[r2SCAN] Mn₄GaAlC₂ in P6̄m2: volume = 11.3 A^3/atom
[r2SCAN+rVV10] Ba₂BiScO₆ in Fm3̄m: volume = 14.6 A^3/atom
[r2SCAN+rVV10] Zn2InSbN4 in I-4: volume = 13.4 A^3/atom
[r2SCAN] BaW₄N₆ in Pmm2: volume = 12.6 A^3/atom
[r2SCAN] Sc₁₆Pt₇Ge₈ in Pm: volume = 19.6 A^3/atom
[r2SCAN] YMg₄Te₆ in P3̄m1: volume = 34.5 A^3/atom
[r2SCAN] Sc2Pt in Pnma: volume = 20.4 A^3/atom [expt.: volume 20.24 Å³/atom (diffraction)]
[r2SCAN] Hf₂ZrTa₂FeOs₆Ir₃Al₅ in P1: volume = 15.0 A^3/atom
[r2SCAN] BeWN₂ in P6₃mc: volume = 8.9 A^3/atom
[r2SCAN+rVV10] Ag₃Br₄ in R3̄m: volume = 25.0 A^3/atom
[r2SCAN] CrTe₇O₁₆ in P1: volume = 14.4 A^3/atom
[HSE06] Ag₂ZnSiO₄ in Pc: volume = 13.2 A^3/atom [expt.: volume 12.98 Å³/atom (diffraction)]